DFT results

- TiHfPTe₂, nanosheet: DFT-PBE lattice constant a 3.732 Å, unit-cell edge length b 6.477 Å, nearest-neighbor distance averaged over all atoms 2.662 Å, height difference Δz between the highest and lowest atoms 6.545 Å
- Mg8Gd3CuZn6 (P-62m): PBE+U lattice constant a 10.13 Å, unit-cell edge length c 4.150 Å
- ScInAl2O6 (P-3m1): DFT-PBEsol lattice constant a 3.240 Å, unit-cell edge length c 11.70 Å, mass density 4.836 g/cm³, nearest-neighbor distance averaged over all atoms 1.925 Å
- GaAlN2 (P3m1), at 20 GPa: DFT (LDA) lattice constant a 3.042 Å, unit-cell edge length c 4.920 Å, mass density 5.253 g/cm³, nearest-neighbor distance averaged over all atoms 1.845 Å, average distance from the N site to its 4 nearest neighbors 1.857 Å
- tetragonal K₂MgNi₄Ge₃ (I4/mmm, No. 139): DFT-PBE lattice constant a 4.018 Å, unit-cell edge length c 24.39 Å
- betaII-Li₃VO₄: PBE+U lattice constant a 6.369 Å, unit-cell edge length b 5.489 Å, unit-cell edge length c 5.016 Å; vs experimental value: a = 6.326, b = 5.446, c = 4.947 Å (diffraction, on the paper's own axes)
- orthorhombic SrAl₂HfO₆ (Imm2, No. 44), uniaxial strain ε = -3% along [100]: DFT-PBE lattice constant a 5.223 Å, unit-cell edge length b 7.598 Å, unit-cell edge length c 5.287 Å, mass density 6.586 g/cm³, nearest-neighbor distance averaged over all atoms 1.970 Å, distance from strontium to the closest atom in its first coordination shell 2.315 Å
- orthorhombic Ti₃VSi₂Ge₂ (Pmmm, No. 47): DFT-PBE lattice constant a 3.589 Å, unit-cell edge length b 4.471 Å, unit-cell edge length c 7.507 Å, mass density 5.458 g/cm³, nearest-neighbor distance averaged over all atoms 2.585 Å, distance from titanium to the closest atom in its first coordination shell 2.583 Å
- Bi4AsO4I (C2/m), +0.75% uniaxial strain along [001]: DFT-r2SCAN lattice constant a 13.01 Å, unit-cell edge length b 3.909 Å, unit-cell edge length c 8.316 Å, mass density 8.944 g/cm³, nearest-neighbor distance averaged over all atoms 2.421 Å, distance from bismuth to the closest atom in its first coordination shell 2.194 Å
- monoclinic ordered Hf₀.₅Zr₀.₅SSe (Cm, No. 8), uniaxial strain ε = +0.75% along [001]: PBE+D3(BJ) lattice constant a 13.43 Å, unit-cell edge length b 3.669 Å, unit-cell edge length c 6.403 Å, mass density 5.895 g/cm³, nearest-neighbor distance averaged over all atoms 2.584 Å, distance from selenium to the closest atom in its first coordination shell 2.672 Å
- orthorhombic WTiO₄ (Cmmm, No. 65): DFT-PBEsol lattice constant a 6.630 Å, unit-cell edge length b 6.858 Å, unit-cell edge length c 2.841 Å, mass density 7.601 g/cm³, nearest-neighbor distance averaged over all atoms 1.971 Å
- orthorhombic W₃Ge₂Si₄ (Fmm2, No. 42), +1.6% biaxial strain parallel to (010): DFT-r2SCAN lattice constant a 4.671 Å, unit-cell edge length b 13.73 Å, unit-cell edge length c 8.053 Å, mass density 10.41 g/cm³, nearest-neighbor distance averaged over all atoms 2.611 Å, distance from silicon to the closest atom in its first coordination shell 2.590 Å
- cubic BaTiO3 (Pm-3m), +1% uniaxial strain along [111]: DFT-PBE lattice constant a 4.041 Å, mass density 5.867 g/cm³, nearest-neighbor distance averaged over all atoms 2.186 Å, distance from oxygen to the closest atom in its first coordination shell 2.021 Å, maximum first-shell bond length around oxygen 2.021 Å, average transverse strain -0.199 %; vs experimental value: unstrained BaTiO3 (cubic perovskite, Pm-3m): density = 6 g/cm³; unstrained BaTiO3 (cubic, Pm-3m): a = 4.009 Å (above 120 C)
- WMoTeSe3 (P1): r2SCAN+rVV10 lattice constant a 3.360 Å, unit-cell edge length b 5.811 Å, unit-cell edge length c 13.89 Å, mass density 8.121 g/cm³, nearest-neighbor distance averaged over all atoms 2.560 Å, distance from selenium to the closest atom in its first coordination shell 2.525 Å
- cubic Te (Pm3̄m, No. 221): DFT-PBEsol lattice constant a 3.141 Å, mass density 6.839 g/cm³, nearest-neighbor distance averaged over all atoms 3.141 Å; vs experimental value: Te (rhombic): density = 6.24 g/cm³ (293 K)
- orthorhombic YRe₂SiC (Cmcm, No. 63), uniaxial strain ε = -1.5% along [100]: DFT-PBEsol lattice constant a 3.855 Å, unit-cell edge length b 10.84 Å, unit-cell edge length c 7.270 Å, mass density 10.96 g/cm³, nearest-neighbor distance averaged over all atoms 2.188 Å, distance from carbon to the closest atom in its first coordination shell 1.932 Å
- rhombohedral LaCo₃B₄O₁₂ (R32, No. 155), +1% biaxial strain parallel to (0001): DFT-PBEsol lattice constant a 9.437 Å, unit-cell edge length c 7.238 Å, mass density 4.917 g/cm³, nearest-neighbor distance averaged over all atoms 1.506 Å, distance from boron to the closest atom in its first coordination shell 1.365 Å, maximum first-shell bond length around boron 1.411 Å
- tetragonal Fe₇CoNi₆ (P4/mmm, No. 123), uniaxial strain ε = +1.2% along [001]: DFT-PBEsol lattice constant a 2.452 Å, unit-cell edge length c 25.03 Å, mass density 8.848 g/cm³, nearest-neighbor distance averaged over all atoms 2.452 Å, distance from cobalt to the closest atom in its first coordination shell 2.452 Å, maximum first-shell bond length around cobalt 2.486 Å
- trigonal CaAgFeF₆ (P3̄1c, No. 163): PBE+U lattice constant a 5.684 Å, unit-cell edge length c 9.606 Å
- orthorhombic TiTaSi₄ (F222, No. 22): DFT-PBE lattice constant a 4.812 Å, unit-cell edge length b 8.326 Å, unit-cell edge length c 8.633 Å, mass density 6.552 g/cm³, nearest-neighbor distance averaged over all atoms 2.549 Å
- rhombohedral ordered Sn₀.₅Ge₀.₅S₀.₅Se₀.₅ (R3m, No. 160): DFT-r2SCAN lattice constant a 3.980 Å, unit-cell edge length c 21.59 Å, mass density 5.088 g/cm³, nearest-neighbor distance averaged over all atoms 2.674 Å
- monoclinic VBrCl (Cm, No. 8), uniaxial strain ε = +0.5% along [100]: PBE+D3(BJ) lattice constant a 6.077 Å, unit-cell edge length b 3.673 Å, unit-cell edge length c 6.000 Å, mass density 4.125 g/cm³, nearest-neighbor distance averaged over all atoms 2.513 Å, distance from bromine to the closest atom in its first coordination shell 2.584 Å
- monoclinic ordered Ga₀.₅Al₀.₅P (Cm, No. 8), uniaxial strain ε = -1.5% along [010]: DFT-PBE lattice constant a 25.60 Å, unit-cell edge length b 3.838 Å, unit-cell edge length c 6.769 Å, mass density 3.183 g/cm³, nearest-neighbor distance averaged over all atoms 2.373 Å, distance from aluminum to the closest atom in its first coordination shell 2.369 Å
- monoclinic YGa₂AlN₄ (Pm, No. 6): DFT-PBEsol lattice constant a 5.198 Å, unit-cell edge length b 3.304 Å, unit-cell edge length c 5.853 Å, mass density 5.144 g/cm³, nearest-neighbor distance averaged over all atoms 1.942 Å, angle between the a and c axes of the conventional cell 90.99 deg